At the HSE06 level, europium(II) metaborate (EuB2O4) in C2/c shows a computed least direct gap of 3.22 eV and a computed band gap with spin-orbit coupling of 3.03 eV.
According to HSE06, ZrSnO3 in R-3 has a computed least direct gap of 4.06 eV and a computed band gap with spin-orbit coupling of 3.15 eV.
According to HSE06, LiY2SbO6 in P2_1/c has a computed least direct gap of 6.23 eV.
According to HSE06+D3, PbThO4 in P2_1/c has a computed least direct gap of 2.53 eV, a computed band gap with spin-orbit coupling of 2.47 eV, a density of 10.03 g/cm³ and an energy above competing phases of 49 meV/atom.
According to HSE06, scandium sesquioxide (Sc2O3) in Pbcn has a computed least direct gap of 5.48 eV, a density of 4.07 g/cm³ and an energy above competing phases of 79 meV/atom. In experiments on Sc2O3 (Ia-3), the band gap is 6.3 eV and the density is 3.864 g/cm³ (powder, given as specific gravity).
At the r2SCAN+rVV10 level, Cs4ZnSe3 in P2_1/m shows a computed least direct gap of 2.32 eV.
At the HSE06 level, Hf2ZrTa2Fe2Os5Ir3Al5 in C2 shows a computed least direct gap of 1.38 eV and a computed band gap with spin-orbit coupling of 1.20 eV.
According to HSE06+D3, strontium diiodide (SrI2) in P-3m1 has a computed least direct gap of 4.95 eV, a computed band gap with spin-orbit coupling of 4.19 eV, a density of 4.41 g/cm³ and an energy above competing phases of 24 meV/atom. When SrI2 (Pbca) is measured, the density is 4.41 g/cm³.